Computed values

crystal; symmetry; case; experiment; theory; result
NaP₂N₃F₂; R3; -; -; HSE06; calculated band gap 5.87 eV
α-CsSnI3; Pm-3m; -; CsSnI3 (Pnma): volume 43.59 Å³/atom (300 K, diffraction); HSE06; volume 49.1 Å³ per atom
SrCrCl₄; I4/mcm; element: Cr; -; PBEsol+U+V (U and V by linear response); largest moment of an atom by PBEsol+U+V 3.46 μB
strontium germanate; R3̄; -; -; HSE06; net moment 0.00 μB per atom
Ba₂MnTiO₆; R3̄m; -; -; r2SCAN; calculated band gap 2.15 eV
PtSbAs; P2₁3; -; -; r2SCAN; "density 10.61 g/cm³; energy above competing phases 19 meV/atom; cohesive energy 4.24 eV/atom"
delafossite CuCoO2; R-3m; -; -; PET-OMAD, Reuss's bound at 300 K (on a structure that the potential relaxed and DFT didn't); Reuss bulk modulus at 300 K by a learned potential 183 GPa
NaAgBrCl; P6̄m2; -; -; HSEsol; calculated band gap 2.93 eV